monoclinic NaCu2H2Se2O10 in C2/m, No. 12 / B1WC / computed largest energy gap near the Fermi level: 1.170 eV / largest local magnetic moment (spin contribution): 0.400 Bohr magnetons
trigonal In2Al6AsSb7 in P3m1, No. 156, germanium-on-indium substitution (Ge_In) (next to 3 As and 1 Sb), 1 in every 6 substituted / r2SCAN+rVV10 / computed largest energy gap near the Fermi level: 0.274 eV / computed electronic gap between occupied and empty levels: 0.000 eV
Sn4PtS10 in P-3m1, P substituting for S (site 3 of 5), 1 in 30 / HSE06+D3(BJ) (remark: doubtful) / computed largest energy gap near the Fermi level: 0.797 eV
trigonal ZrSn3S8 in P3m1, No. 156, lead-on-tin substitution (Pb_Sn) (site 3 of 3), x_Pb = 11.1% / HSE12s / computed largest energy gap near the Fermi level: 1.694 eV / computed electronic gap between occupied and empty levels: 1.694 eV
orthorhombic Cs2ZnSi in Cmcm, No. 63, cadmium-on-zinc substitution (Cd_Zn), 1 in every 8 substituted / DFT-HSE06 / computed largest energy gap near the Fermi level: 0.975 eV / computed electronic gap between occupied and empty levels: 0.975 eV
rhombohedral InNiO3 in R3c, No. 161, cadmium-on-nickel substitution (Cd_Ni), 1 in every 8 substituted / DFT-HSE06 / computed largest energy gap near the Fermi level: 1.005 eV / computed electronic gap between occupied and empty levels: 1.005 eV / largest local magnetic moment (spin contribution): 1.621 Bohr magnetons
Sr2SnO4 in P42/ncm, Pt substituting for Sn, 1 in 4 / DFT-HSE06 / computed largest energy gap near the Fermi level: 2.895 eV / computed electronic gap between occupied and empty levels: 2.895 eV; vs expt.: undoped Sr2SnO4 (Cmce): optical gap 4.6 eV (roughly, at an unstated temperature, by optical absorption)
orthorhombic Ga2Al2As3Sb in Cmm2, No. 35, neutral arsenic vacancy defect (Vac_As) (site 1 of 2), 32-atom simulation cell / DFT-PBEsol / computed largest energy gap near the Fermi level: 0.315 eV / computed electronic gap between occupied and empty levels: 0.000 eV
orthorhombic FrAuSe in Cmcm, No. 63, neutral gold vacancy defect (Vac_Au), 24-atom simulation cell / DFT-HSE06 / computed largest energy gap near the Fermi level: 2.183 eV / computed electronic gap between occupied and empty levels: 0.000 eV / total spin moment m_s of the cell: 1 Bohr magnetons / largest local magnetic moment (spin contribution): 0.140 Bohr magnetons
trigonal Pd2TlSe3 in P-3m1, No. 164 / DFT-HSE06 / computed largest energy gap near the Fermi level: 0.596 eV / computed electronic gap between occupied and empty levels: 0.596 eV
orthorhombic Ga5Al2As3Sb4 in Imm2, No. 44, neutral antisite arsenic on the antimony sublattice (As_Sb) (next to 1 Al and 3 Ga), 28-atom simulation cell / DFT-HSE06 / computed largest energy gap near the Fermi level: 0.725 eV / computed electronic gap between occupied and empty levels: 0.725 eV
Bi2Ge3O9 in P63/m, Br substituting for O (next to 1 Ge), 1 in 18 / DFT-HSE06 / computed largest energy gap near the Fermi level: 2.131 eV / computed electronic gap between occupied and empty levels: 1.726 eV / total spin moment m_s of the cell: 1 Bohr magnetons / largest local magnetic moment (spin contribution): 0.153 Bohr magnetons
orthorhombic ordered Mg0.5Zn0.5O in Pmc2_1, No. 26 / DD-RSH-CAM / computed largest energy gap near the Fermi level: 5.326 eV / computed electronic gap between occupied and empty levels: 5.326 eV; vs expt.: Mg0.5Zn0.5O (alloy, P63mc): band gap 4.5 eV (film)
rhombohedral CaBi2ZrO6 in R3, No. 146, neutral oxygen vacancy defect (Vac_O) (4-fold site), 30-atom simulation cell / B1WC / computed largest energy gap near the Fermi level: 2.130 eV / computed electronic gap between occupied and empty levels: 2.130 eV
orthorhombic Si4C3Ge in Pmc2_1, No. 26, neutral germanium vacancy defect (Vac_Ge), 32-atom simulation cell / DFT (LDA) / computed largest energy gap near the Fermi level: 0.505 eV / computed electronic gap between occupied and empty levels: 0.000 eV
Mg3Cd3S5Te in Cm, As substituting for S (site 3 of 5), 1 in 15 / M06-SX / computed largest energy gap near the Fermi level: 1.515 eV / largest local magnetic moment (spin contribution): 0.305 Bohr magnetons
monoclinic MnAt2 in C2/m, No. 12, neutral native manganese interstitial (Mn_i), 36-atom simulation cell / B3PW91 / computed largest energy gap near the Fermi level: 1.438 eV / total spin moment m_s of the cell: 5 Bohr magnetons / largest local magnetic moment (spin contribution): 4.524 Bohr magnetons
ilmenite NiTiO3, barium-on-titanium substitution (Ba_Ti), 1 in every 8 substituted / DFT-HSE06 (remark: not the ground state; doubtful) / computed largest energy gap near the Fermi level: 1.686 eV
β-Al2TiO5 in Cmcm, No. 63, molybdenum-on-titanium substitution (Mo_Ti), 1 in every 6 substituted / DD-r2SCANH (remark: doubtful) / computed largest energy gap near the Fermi level: 3.671 eV
orthorhombic GaAl5P3Sb3 in Pmm2, No. 25, germanium-on-phosphorus substitution (Ge_P) (site 2 of 2), 1 in every 6 substituted / DFT-r2SCAN / computed largest energy gap near the Fermi level: 0.415 eV / computed electronic gap between occupied and empty levels: 0.000 eV
ZnWO4 in P2/c, Ga substituting for W, 25% Ga / DFT-HSE06 / computed largest energy gap near the Fermi level: 1.801 eV / computed electronic gap between occupied and empty levels: 0.338 eV / total spin moment m_s of the cell: 3 Bohr magnetons / largest local magnetic moment (spin contribution): 0.846 Bohr magnetons
rhombohedral In4Al3P7 in R3m, No. 160, neutral indium vacancy defect (Vac_In) (site 4 of 4), 42-atom simulation cell / DFT-HSE06 (remark: doubtful: the moment doesn't fit the electron count, so bands are partly filled on this k-mesh) / computed largest energy gap near the Fermi level: 0.754 eV / computed electronic gap between occupied and empty levels: 0.000 eV / total spin moment m_s of the cell: 0.500 Bohr magnetons / largest local magnetic moment (spin contribution): 0.347 Bohr magnetons
ZnSe, manganese-on-zinc substitution (Mn_Zn), 1 in every 16 substituted / DFT-HSE06 / computed largest energy gap near the Fermi level: 2.241 eV / computed electronic gap between occupied and empty levels: 2.241 eV / total spin moment m_s of the cell: 5 Bohr magnetons / largest local magnetic moment (spin contribution): 4.529 Bohr magnetons; vs expt.: undoped ZnSe (F-43m): band gap 2.58 eV (298 K)
tetragonal Ga2Al2B3As7 in I-4m2, No. 119 / DFT-HSE06 / computed largest energy gap near the Fermi level: 1.331 eV / computed electronic gap between occupied and empty levels: 1.331 eV
chalcopyrite AgAlS2 in I-42d, No. 122, ruthenium-on-aluminum substitution (Ru_Al), 1 in every 10 substituted / DFT-HSE06 / computed largest energy gap near the Fermi level: 1.170 eV / computed electronic gap between occupied and empty levels: 1.170 eV / total spin moment m_s of the cell: 1 Bohr magnetons / largest local magnetic moment (spin contribution): 0.639 Bohr magnetons; vs expt.: undoped AgAlS2 (chalcopyrite, I-42d): band gap 3.13 eV
weberite-type Ag2CoAlF7, oxygen-on-fluorine substitution (O_F) (next to 2 Co), 1 in every 28 substituted / DFT-HSE06 / computed largest energy gap near the Fermi level: 2.043 eV / total spin moment m_s of the cell: 13 Bohr magnetons / largest local magnetic moment (spin contribution): 2.854 Bohr magnetons
ScAlO3 perovskite in Pnma, Co substituting for Sc, 1 in 8 / HISS (remark: doubtful) / computed largest energy gap near the Fermi level: 3.685 eV
rhombohedral MgBiO3 in R-3, No. 148, neutral interstitial lithium (Li_i), 70-atom simulation cell / SOGGA / computed largest energy gap near the Fermi level: 0.961 eV / computed electronic gap between occupied and empty levels: 0.000 eV
In4Al3P3As4 in P1 / HISS / computed largest energy gap near the Fermi level: 1.589 eV / computed electronic gap between occupied and empty levels: 1.589 eV
InP, cobalt-on-indium substitution (Co_In), 1 in every 16 substituted / DFT-HSE06 (remark: doubtful) / computed largest energy gap near the Fermi level: 1.244 eV / total spin moment m_s of the cell: 2 Bohr magnetons; vs expt.: undoped InP (F-43m): band gap 1.34 eV (298 K)
orthorhombic In4Ga3Sb7 in Imm2, No. 44, titanium-on-indium substitution (Ti_In) (site 1 of 4), 1 in every 8 substituted / HISS / computed largest energy gap near the Fermi level: 0.782 eV / computed electronic gap between occupied and empty levels: 0.782 eV / total spin moment m_s of the cell: 1 Bohr magnetons / largest local magnetic moment (spin contribution): 1.031 Bohr magnetons
tetragonal Cu2Te2O5Cl2 in P-4, No. 81, sulfur-on-chlorine substitution (S_Cl), x_S = 25% / TPSSh (remark: not the ground state; doubtful) / computed largest energy gap near the Fermi level: 1.139 eV